First-principles data

B3LYP predicts that Ca2BO3F (R-3c) has a calculated VBM–CBM gap of 5.38 eV.

HLE17 predicts that Cs$_2$CuBrCl$_6$ (I4/mmm, No. 139) has a calculated VBM–CBM gap of 0.70 eV.

HSE06+D3 gives WSSe (P3m1, No. 156) (ordered P3m1 structure with 13% unlike-atom pairs) a calculated VBM–CBM gap of 1.37 eV. In experiments on WSSe (R3m), the optical gap is 1.77 eV (film, 1 layer, 295 K, micro-photoluminescence peak).

PBEsol predicts that MoRu$_8$ (I4/mmm, No. 139) has a calculated VBM–CBM gap of 0.00 eV.